| Compound | Symmetry | System | measured | Functional | Result |
|---|---|---|---|---|---|
| ruthenium(0 0 1) | Fm-3m | 13.2 Å thick | Ru (P63/mmc): work function = 5.52 eV ((001) face) | PBEsol | work function Φ 5.00 eV |
| perovskite barium stannate | - | point defect Nb_{Sn}, on 1 of 7 sublattice sites | undoped BaSnO3 (Pm-3m): band gap = 3.15 eV (powder, diffuse reflectance) | PBE | calculated maximum bandgap in the neighbourhood of the Fermi energy 1.187 eV; calculated energy gap between occupied and unoccupied states 0.000 eV |
| ordered Mg0.5Zn0.5O | - | thin film exposing the (11-20) face, roughly 8 Å in thickness, corresponding to a {110} face of the cubic parent | - | PBEsol | ionization energy 5.53 eV |
| CoSO | P3m1 | 2D sheet, 1 layer thick | - | PBE+D3(BJ) | density of electronic states g(E) within roughly 0.2 eV on either side of the Fermi level 0.741 states/eV per atom; spin polarisation near the Fermi level -64.87 %; largest on-site spin moment 0.620 μB |
| tetragonal hafnium oxide(1 0 0) | - | 16.0 Å thick | - | PBEsol | nearest-neighbor distance averaged over all atoms 2.035 Å; slab thickness d between the centres of the outermost atoms 14.61 Å; shortest nearest-neighbor distance 1.997 Å |
| ZrCuSiAs | P4/nmm | - | - | optB86b-vdW | density of electronic states g(E) within roughly 0.2 eV on either side of the Fermi level 0.183 states/eV per atom |
| ordered NbWSe2.5Te1.5 | P3m1 | point defect Vac_{Nb}^{0} (next to 6 Se), 36-atom supercell | - | rev-vdW-DF2 | average displacement of first-nearest-neighbor atoms away from the defect site -0.016 Å; maximum host-atom displacement 0.068 Å |
| α-MgH2 | P42/mnm | (100) surface, 9.0 Å film | - | PBE | calculated E_g 3.44 eV |
| SnPtSe3S | - | sheet | - | MACE-MPA-0 (machine-learned potential) | mixing energy relative to isostructural SnPtS4 and SnPtSe4 sheets 9.941 meV/atom |
| β-silicon nitride(0001) | P6_3/m | 7.3 Å thick | Si3N4 (amorphous): electron affinity = 2.1 eV | PBE | electron affinity 3.91 eV |
| FeSi-type OsSi | P213 | (001) surface, 7.1 Å film | - | PET-MAD-S 1.6 (machine-learned potential) | surface energy 3.00 J m-2 |
| intermetallic FeCoPd(1 0 0) | I4mm | 4.3 Å thick | - | PBE | magnetization M 1.79 μB/atom |
| Cd5HgS3TeSe2 | Pm | - | - | PBE | ΔE_mix vs. Pm Cd5HgS3Te3 and Pm Cd5HgS3Se3 1.355 meV/atom |
| Zr2TaC3 | P-3m1 | - | - | r2SCAN | heat of formation -0.99 eV atom⁻¹ |
| AgMg2 | P63/mmc | - | - | LDA | atomic volume 19.0 Å3/atom |
| ordered Ga0.2Al0.8Sb(1 0 0) | Imm2 | 8.7 Å thick | - | PBEsol | surface energy 0.62 J m-2 |